Computed values

Task: estimate the HSE06 hybrid DFT result for an As-for-Ge substitution (As_Ge) (6-fold site) in monoclinic CaGe2O5 (sublattice concentration 1/8) (remark: doubtful: it includes the strain energy of another functional's geometry).
Answer: substitutional energy 3.4 eV

Q: What does HSE06 hybrid DFT give for lead (I4_1/amd)?
A: The calculated Eg is 0.0 eV.
In experiments on Pb (Fm-3m), the band gap is 0 eV (a metal, no gap).

Q: What does HSE06 hybrid DFT give for the (100) surface of AgSbSe3 (C2/m) (20.4 Å film)?
A: The work function is 5.4 eV.

Q: What does HSE06 hybrid DFT give for the (101) surface plane of HfTaC2 (P4/nmm) (slab thickness = 9.0 Å) (remark: doubtful: it includes the strain energy of another functional's geometry)?
A: The E_surf is 4.0 J/m².